## face-centered tetragonal In, uniaxial strain ε = +1.6% along [110]
DFT (r2SCAN) results
volume: 26 Å³ per atom
experimental value: unstrained In (I4/mmm): volume 25.49 Å³/atom (diffraction)